{"compound": "monoclinic Ga2MgS4", "space_group": "#15", "expt.": "volume 20.81 Å³/atom (diffraction)", "method": "BLYP", "volume [Å^3/atom]": 23.0}
{"compound": "monoclinic MoF5", "space_group": "#12", "expt.": "volume 14.65 Å³/atom (diffraction)", "method": "revPBE", "remark": "it relaxed far from the starting structure", "volume [Å^3/atom]": 26.1}
{"compound": "CsCl-type RuTi", "expt.": "a = 3.07 Å (diffraction)", "method": "AM05", "a-axis length [Å]": 3.042}
{"compound": "cubic ZrBaO3", "space_group": "#221", "expt.": "shear modulus 97.2 GPa (polycrystal, 96% dense, 298 K), Young's modulus 240.5 GPa (polycrystal, 96% dense, 298 K), Poisson's ratio 0.237 (polycrystal, 96% dense, 298 K)", "method": "r2SCAN+D3", "polycrystalline shear modulus G [GPa]": 103, "polycrystalline elastic modulus E [GPa]": 255, "ν_iso": 0.245, "elastic stiffness coefficient c11 [GPa]": 328, "elastic stiffness coefficient c12 [GPa]": 86.0, "elastic stiffness coefficient c13 [GPa]": 86.0}
{"compound": "scheelite HfGeO4", "expt.": "volume 10.34 Å³/atom (diffraction)", "method": "DFT-PBEsol", "volume [Å^3/atom]": 10.3}
{"compound": "cubic AlAs", "expt.": "highest zone-centre phonon 363 cm⁻¹ (zinc blende, Raman)", "method": "PBE0", "remark": "without LO-TO splitting", "top zone-centre optical mode [cm⁻¹]": 362}
{"compound": "galena (PbS)", "space_group": "Fm-3m", "expt.": "bulk modulus 58.6 GPa (galena, single crystal, 298 K, adiabatic)", "method": "PBE0", "bulk modulus K [GPa]": 59}
{"compound": "orthorhombic Nb6K4O17", "space_group": "#33", "method": "HSE06+D3", "E_form [eV/atom]": -2.64}
{"compound": "hexagonal BiTeCl", "space_group": "#186", "expt.": "formation enthalpy -165 kJ/mol (give or take 0.023, at 298 K, from vapour pressures)", "method": "DFT (r2SCAN)", "E_form [eV/atom]": -0.70}
{"compound": "α-Sm", "space_group": "#166", "expt.": "volume 33.12 Å³/atom (diffraction)", "method": "OFR2", "volume [Å^3/atom]": 33.0}
{"compound": "RbCoF3", "space_group": "Pm-3m", "method": "PBEsol, harmonic, on the crystal relaxed again in that", "highest Γ-point phonon frequency including LO-TO splitting [cm⁻¹]": 449}
{"compound": "SrTa2O6", "space_group": "Pnma", "system": "on the r2SCAN structure", "expt.": "band gap 4.4 eV (orthorhombic)", "method": "G0W0 from HSE06", "calculated smallest direct gap [eV]": 5.68}
{"compound": "monoclinic Cu2PbO2", "space_group": "#15", "method": "vdW-DF3-opt2", "E_form [eV/atom]": -0.80}
{"compound": "In2HgS4 thiospinel", "method": "DFT (r2SCAN)", "cohesive energy (Ec) [eV/atom]": 3.07}
{"compound": "trigonal NbLiO3", "expt.": "smallest direct gap 4.12 eV (optical absorption)", "method": "r2SCAN0", "calculated smallest direct gap [eV]": 6.31}
{"compound": "NaCl-type CaSe", "system": "using the r2SCAN-rVV10 relaxed structure", "expt.": "smallest direct gap 4.9 eV (at an unstated temperature)", "method": "r2SCANh", "calculated smallest direct gap [eV]": 4.07}
{"compound": "trirutile CoSb2O6", "expt.": "optical gap 1.82 eV (powder, UV-visible spectroscopy)", "method": "HSE06+D3", "remark": "D3 may have made this false", "calculated smallest direct gap [eV]": 2.10}
{"compound": "cubic Cu3N", "method": "r2SCAN+D3", "remark": "the highest polar mode's", "TO(Γ) frequency [cm⁻¹]": 687}
{"compound": "monoclinic Pb5S2I6", "space_group": "#12", "expt.": "optical gap 2.0 eV (single crystal, 298 K, approximate value, reflectance)", "method": "rVV10", "calculated electronic band gap [eV]": 1.67}
{"compound": "orthorhombic SnAg2BaS4", "space_group": "#23", "method": "DFT-PBE", "E_form [eV/atom]": -0.78}
{"compound": "cubic HoN", "space_group": "#225", "expt.": "HoN (Fm-3m): smallest direct gap 1.48 eV (film, optical spectroscopy)", "method": "HSE06+D3", "remark": "4f levels left out", "calculated electronic band gap [eV]": 0.82}
{"compound": "AlTa4C3 MAX phase", "expt.": "a = 3.11, c = 24.1 Å (α, 413 MAX phase)", "method": "MS2", "a-axis length [Å]": 3.112, "lattice parameter c [Å]": 24.079}
{"compound": "LiFePO4", "space_group": "Pnma", "expt.": "volume 10.41 Å³/atom (diffraction)", "method": "r2SCAN+D3", "remark": "D3 may have made this false", "volume [Å^3/atom]": 10.3}
{"compound": "orthorhombic BaV2O6·H2O", "space_group": "#19", "method": "HSEsol, Reuss's bound, as under hydrostatic pressure", "bulk modulus K [GPa]": 33}
{"compound": "tetragonal ZnSb2O6", "space_group": "#136", "method": "r2SCAN+rVV10", "cohesive energy (Ec) [eV/atom]": 4.38}
{"compound": "VOCl", "space_group": "Pmmn", "expt.": "ordered moment 1.3 μB (for V, roughly, at 2 K, by neutron diffraction, on a powder)", "method": "HSEsol", "V spin moment [μ_B]": 1.50}
{"compound": "rutile MgF2", "space_group": "#136", "expt.": "refractive index 1.38 (tetragonal, anisotropic), size of the birefringence 0.012 (single crystal, green light, optically positive)", "method": "PBE0", "remark": "of the electrons alone, at long wavelengths", "refraction index": 1.38, "optical anisotropy Δn": 0.0122}
{"compound": "orthorhombic W3Al2O12", "space_group": "#60", "method": "hybrid DFT (HSE06)", "polycrystalline shear modulus G [GPa]": 43.8, "polycrystalline elastic modulus E [GPa]": 108, "ν_iso": 0.236, "elastic stiffness coefficient c11 [GPa]": 100, "elastic stiffness coefficient c12 [GPa]": 27.1, "elastic stiffness coefficient c13 [GPa]": 29.7}
{"compound": "rhombohedral Bi", "space_group": "R-3m", "expt.": "bulk modulus 31.5 GPa (298 K, isothermal)", "method": "LDA, Reuss's bound, as under hydrostatic pressure", "bulk modulus K [GPa]": 42}
{"compound": "monoclinic CrP4", "space_group": "#15", "method": "vdW-DF-cx", "P-wave velocity [km s⁻¹]": 8.35, "shear-wave speed [km s⁻¹]": 5.18, "ΘD [K]": 684}
{"compound": "rocksalt YbSe", "space_group": "#225", "expt.": "a = 5.934 Å", "method": "HSEsol", "a-axis length [Å]": 5.880}
{"compound": "cubic PtAs2", "space_group": "#205", "expt.": "bulk modulus 224 GPa (cubic pyrite, powder, synchrotron X-ray diffraction in diamond anvil cell)", "method": "PBEsol, Reuss's bound at 300 K, on the crystal relaxed again in that", "bulk modulus K [GPa]": 150}